| formula | space group | system | theory | remark | result | experiment |
|---|---|---|---|---|---|---|
| RbYSnBr6 | P312 | - | r²SCAN | - | density 3.549 g/cc; nearest-neighbor distance averaged over all atoms 2.898 angstrom; a-axis lattice constant 7.541 angstrom; cell length c 7.338 angstrom; average Y-site bond length (6 nearest neighbors) 2.807 angstrom | - |
| β-cristobalite SiO₂ | I4̄2d, no. 122 | - | BEEF-vdW | - | mean atomic volume 15.1 Å³ per atom | SiO2 (P3221): volume = 12.57 Å³/atom (diffraction) |
| CaMgTe2 | R-3m | - | PBEsol | - | formation energy from the elements -1.23 eV atom⁻¹ | - |
| Ca₂AuBi | Fm3̄m, no. 225 | - | PBEsol | - | longitudinal acoustic velocity (polycrystalline average) 3.282 km/s; transverse acoustic velocity vT in polycrystalline form 1.840 km/s; elastic Debye temperature θD 205.1 K | - |
| ZrPtPdZn | I4̄m2, no. 119 | - | r²SCAN | - | bulk resistivity at room temperature 44.1 μΩ·cm | - |
| Hf₂ZrTaTi₈ | C2/m, no. 12 | - | HSE06 | - | mean atomic volume 18.6 Å³ per atom | - |
| wurtzite MgSe | - | - | PBEsol+D4 | - | mean atomic volume 25.7 Å³ per atom | - |
| SnHfF6 | Fm-3m | - | PBEsol | - | bulk modulus K 56 GPa | - |
| Cs₃NbSe₃Te | R3m, no. 160 | - | HSE06 | - | computed band-gap energy 2.77 eV | - |
| Ba6Se3TeS2 | C2/m | -1% biaxial strain in the (001) plane | PBEsol | - | lowest ω_opt(Γ) (< 0 if imaginary) 47.31 cm-1; direction-averaged optical dielectric constant 5.551; static refractive index n(0) averaged over directions 2.356 | - |
| TiNb2VN4 | Pmm2 | - | PBEsol | - | bulk modulus K 326 GPa | - |
| Mo2RhIr | Pmmm | - | GAM | - | DOS within ~0.2 eV of EF 0.548 states/eV per atom; mean Fermi speed 5.371 10⁵ m/s | - |
| MgZn3S2Se2 | Amm2 | - | PBEsol | without LO-TO splitting | ω_max(Γ) 353 cm-1 | - |
| TaRhCoZn | I-4m2 | at 10 GPa | PBEsol | - | lowest ω_opt(Γ) (< 0 if imaginary) 155.6 cm-1 | - |
| Ti₃In₂Al | P4/mmm, no. 123 | using the Sc₃In₂Al cell parameters | r²SCAN | - | nearest-neighbor distance averaged over all atoms 3.031 angstrom; average Ti-site bond length (12 nearest neighbors) 3.115 angstrom | - |
| Au2ZnSiS4 | Pmn21 | -2.4% biaxial strain in the (001) plane | r²SCAN | - | lowest ω_opt(Γ) (< 0 if imaginary) -33.62 cm-1 | - |
| ZnTiF₆ | Fm3̄m, no. 225 | - | HSE06 | doubtful | hole eff. mass (directional harmonic avg.) 1.122 m_e | - |
| Mg₂HfZrN₄ | P2/m, no. 10 | +1.2% (010) biaxial strain | PBEsol | - | strain energy 4.124 meV atom⁻¹; mean in-plane stress (negative in compression) 5.042 GPa | - |
| TlInS | Cmcm, no. 63 | - | PBEsol | without LO-TO splitting | ω_max(Γ) 206 cm-1 | - |
| MgScGaO4 | Imma | - | PBEsol | - | formation energy from the elements -2.77 eV atom⁻¹ | - |
| BaSc2Zn2 | Cmmm | - | HSE12s | - | DOS within ~0.2 eV of EF 1.034 states/eV per atom | - |
| HfZr₂S₂Se₄ | P3m1, no. 156 | - | GLLB-SC | - | me* 0.57 m_e | - |
| Ta₅Mo₂ | R3̄m, no. 166 | - | r²SCAN | - | density 15.08 g/cc; nearest-neighbor distance averaged over all atoms 2.728 angstrom; a-axis lattice constant 4.625 angstrom; average distance from the Ta site to its first coordination shell 2.955 angstrom | - |
| InAl₃N₂As₂ | P3m1, no. 156 | using the GaAl₃N₂As₂ cell parameters | r²SCAN | - | nearest-neighbor distance averaged over all atoms 2.036 angstrom; average In-site bond length (3 nearest neighbors) 2.163 angstrom | - |
| SnHg₂ZnTe₄ | R3m, no. 160 | - | PBEsol | doubtful: the gap is so narrow that the bands may be inverted | me* 0.09 m_e | - |
| Mg₂HgZn₂Te₅ | R3m, no. 160 | applied [0001]–[112̄0] shear of +2.25% | PET-OMAD-S (machine-learned potential) | - | strain energy 0.548 meV atom⁻¹; shear component of the stress tensor 0.253 GPa | - |
| LaAu2ZnAl2 | P-3m1 | - | OFR2 | - | formation energy from the elements -0.59 eV atom⁻¹ | - |
| Mg₃Ti₄Al | P4/mmm, no. 123 | - | MACE-MPA-0 (machine-learned potential) | doubtful: it relaxed to a cell whose proportions differ from the given one's by over 8%; without LO-TO splitting | ω_max(Γ) 294 cm-1 | - |
| Ti₆PdSb₂ | P6̄2m, no. 189 | - | PET-OMAD-S (machine-learned potential) | - | formation energy from the elements -0.48 eV atom⁻¹ | - |
| AlVO₄ | F4̄3m, no. 216 | - | BLYP+U | - | me* 3.61 m_e | - |
| Ni₂AuIn | P4/mmm, no. 123 | - | WC | - | formation energy from the elements -0.08 eV atom⁻¹ | - |
| Pt₃IrSi₂ | Cm, no. 8 | - | PET-OMat-S (machine-learned potential) | - | formation energy from the elements -0.72 eV atom⁻¹ | - |